{"compound": "KBe(CO3)F", "space_group": "P3c1", "method": "HSE06", "cell volume per atom [Å³/atom]": 12.8}
{"compound": "Sr2SbI3", "space_group": "#12", "method": "rev-vdW-DF2", "cell volume per atom [Å³/atom]": 45.6}
{"compound": "Ca2CO4", "space_group": "#70", "observed": "Ca2CO4 (Pnma): volume = 9.22 Å³/atom (diffraction)", "method": "r2SCAN+rVV10", "cell volume per atom [Å³/atom]": 11.4}
{"compound": "MnCrO4", "space_group": "#74", "observed": "MnCrO4 (Cmcm): volume = 12.84 Å³/atom (298 K, diffraction)", "method": "r2SCAN+U", "cell volume per atom [Å³/atom]": 11.2}